Crystal, Space group, Case, expt., Theory, Remark, Result
trigonal InSbNAs, "P3m1, no. 156", -, -, DFT (r2SCAN), -, wavenumber of the lowest-lying optical phonon at the Brillouin zone centre (negative if imaginary) 70.40 cm-1
CoAl2, I4/mmm, -, -, DFT (PBEsol), without LO-TO splitting, maximum zone-center phonon frequency (no LO-TO splitting) 466 cm-1
tetragonal Cd3SeTe2, "I-4m2, no. 119", -, -, DFT (PBEsol), -, bulk modulus 45 GPa
monoclinic RuPt2CoSi4, "Pm, no. 6", -, -, SevenNet-0 (machine-learned potential), -, bulk modulus 149 GPa
beta-Si3N4, -, "biaxial ε∥ = +1.5%, (0001) plane", "unstrained Si3N4 (P63/m): volume 10.39 Å³/atom (150 K, diffraction)", PET-OMat-S+D3(BJ) (machine-learned potential), -, cell volume per atom 11 Å^3/atom
trigonal Ge3Si5, "P3m1, no. 156", "biaxial ε∥ = -1.5%, (0001) plane", -, DFT (LDA), without LO-TO splitting, maximum zone-center phonon frequency (no LO-TO splitting) 501 cm-1
hexagonal AlIn3, "P-6m2, no. 187", -, -, DFT (r2SCAN), -, electronic DOS in a window of about ±0.2 eV centered on the Fermi energy 0.440 states/eV per atom; Fermi velocity averaged over the Fermi surface 11.57 10⁵ m/s
monoclinic Mn3Cu9Nd2As7, "Pm, no. 6", -, -, DFT (PBE), -, unit-cell parameter a 9.909 angstrom; b 3.990 angstrom; unit-cell parameter c 9.922 angstrom; β (conventional cell) 119.9 deg